Q: What does DFT-PBEsol give for Cu5 Na3 O4 (No. 8) (-1.6% biaxial strain in the (001) plane)?
A: The a-axis length is 5.636 Å, the b-axis lattice constant is 5.945 Å, the cell length c is 9.719 Å, the density ρ is 4.615 g/cm³, the average nearest-neighbor distance is 1.936 Å and the shortest O nearest-neighbour distance is 1.780 Å.

Task: estimate the PET-OMAD-S (machine-learned potential) result for Ge3 Si5 W1 Zr3 (No. 3).
Answer: VRH shear modulus G 94.60 GPa, E_VRH 230.6 GPa, Poisson's ratio from the Hill-averaged bulk and shear moduli 0.219, longitudinal acoustic velocity (polycrystalline average) 6.090 km/s, polycrystalline transverse sound velocity 3.653 km/s and Debye temperature from elastic constants 478.2 K

Task: estimate the DFT (LDA) result for Cl1 Cr1 Mg1 P1 (No. 160).
Answer: density of electronic states g(E) within roughly 0.2 eV on either side of the Fermi level 0.423 states/eV per atom, mean Fermi velocity ⟨v_F⟩ 2.501 10⁵ m/s, spin polarization near the Fermi level 61.56 % and highest spin moment of any atom 3.771 μB

Task: estimate the DFT-PBE result for Al2 As3 Ga2 P1 (No. 8) (+1% uniaxial strain along [100]).
Answer: orientationally averaged effective hole mass (harmonic average) 0.187 m_0

Q: What does DFT-PBEsol give for a sheet of VHfS2Se2 (-1% uniaxial strain along a shortest lattice vector)?
A: The net magnetization is 0.2 μB/atom.

Task: estimate the PW91 result for Ca1 O6 Pb1 Zr2 (No. 123) (remark: doubtful: it includes the strain energy of another functional's geometry).
Answer: formation energy -2.9 eV/atom

Q: What does DFT-PBEsol give for Ga4 In2 N3 Sb3 (No. 8)?
A: The formation energy is 0.0 eV/atom.

When Si (Fd-3m) is measured, the volume is 20.02 Å³/atom (298 K, diffraction).
Task: estimate the DFT-PBEsol result for 4H-Si (P63/mmc).
Answer: atomic volume 20 Å³/atom

Measurements on unstrained Mg1 O3 Si1 (enstatite, Pbca) find a band gap of 8.8 eV (300 K, normal-incidence specular reflectance).
Q: What does GW (G0W0@PBEsol) give for Mg1 O3 Si1 (No. 155) (+2.4% uniaxial strain along [1-100])?
A: The theoretical minimum direct band gap is 7.480 eV.

Q: What does MACE-MPA-0 (machine-learned potential) give for Li4ZnGeO4 (C2/m)?
A: The VRH shear modulus G is 37.72 GPa, the E_VRH is 95.70 GPa, the Poisson's ratio from the Hill-averaged bulk and shear moduli is 0.269, the longitudinal acoustic velocity (polycrystalline average) is 5.808 km/s, the polycrystalline transverse sound velocity is 3.266 km/s and the Debye temperature from elastic constants is 489.6 K.

As measured, ScAl2 (Fd-3m) at ambient pressure has a = 7.58 Å (powder XRD) and a density of 3.017 g/cm³ (X-ray density).
Q: What does DFT-PBEsol give for C15 ScAl2 (No. 227) (at 5 GPa)?
A: The a-axis length is 7.408 Å, the density ρ is 3.232 g/cm³, the average nearest-neighbor distance is 2.770 Å, the shortest Sc nearest-neighbour distance is 3.071 Å, the distance from scandium to the furthest atom in its first coordination sphere is 3.208 Å and the relative change in volume ΔV/V_0 is -4.781 %.

Task: estimate the rev-vdW-DF2 result for Br4 Zr1 (No. 13) (-1.5% biaxial strain in the (001) plane) (remark: doubtful).
Answer: orientationally averaged effective hole mass (harmonic average) 1.129 m_0

Task: estimate the non-SCC DFTB (tight binding) result for 3C-SiC (+3% biaxial strain in the (001) plane).
Answer: lowest zone-centre optic mode frequency (negative when imaginary) 560.0 cm^-1

Q: What does DFT-PBEsol give for Ga3 In1 Sb4 (No. 156) (-3% biaxial strain in the (0001) plane)?
A: The strain component in the direction normal to (0001) is 1.494 %.

Q: What does revPBE give for In1 N4 Sc3 (No. 12)?
A: The orientationally averaged effective hole mass (harmonic average) is 0.584 m_0.

Q: What does DFT-PBEsol give for SnSi2 (Fm-3m)?
A: The density ρ is 4.288 g/cm³, the average nearest-neighbor distance is 2.802 Å, the a-axis length is 6.471 Å and the d_min(Sn–any atom) is 2.802 Å.

Task: estimate the DFT-HSE06 result for Ge5 Si3 Sn2 (No. 119).
Answer: theoretical VBM–CBM gap 0.7 eV

Task: estimate the DFT-PBEsol result for Cr1 Cu1 S4 Sn1 (No. 74) (+4.5% shear strain between [100] and [001]).
Answer: average nearest-neighbor distance 2.329 Å, shortest Cr nearest-neighbour distance 2.366 Å and distance from chromium to the furthest atom in its first coordination sphere 2.412 Å

Task: estimate the PBE+D3(BJ) result for CdI2-type HfSe2 (remark: without LO-TO splitting).
Answer: ω_max(Γ) 219 cm^-1

Experimentally, Cs3AlF6 (Fm-3m) has a volume of 20.26 Å³/atom (diffraction).
Q: What does MACE-MPA-0 (machine-learned potential) give for cubic Cs3AlF6?
A: The atomic volume is 21 Å³/atom.

Q: What does DFT-PBE give for Cr1 Eu2 Mn1 Sb4 (No. 44) (on the lattice of Eu2CrMnBi4) (remark: doubtful)?
A: The density of electronic states g(E) within roughly 0.2 eV on either side of the Fermi level is 1.087 states/eV per atom and the spin polarization near the Fermi level is 86.25 %.

Q: What does DFT (LDA) give for a 2D sheet of Nb1 O1 Se1?
A: The average nearest-neighbor distance is 2.228 Å, the vertical height h between the lowest and highest atoms is 2.768 Å, the a-axis length is 3.154 Å and the mean O-site bond distance (CN = 3) is 2.058 Å.

Q: What does PBE+D3(BJ) give for Al1 As3 B2 (No. 164) (at 4.5 GPa) (remark: doubtful: the k-mesh, or the interpolation on it, may be too coarse)?
A: The atomic volume is 15 Å³/atom.

Q: What does HSEsol give for orthorhombic NaOH (-1.5% uniaxial strain along [100], other dimensions held)?
A: The theoretical VBM–CBM gap is 4.4 eV.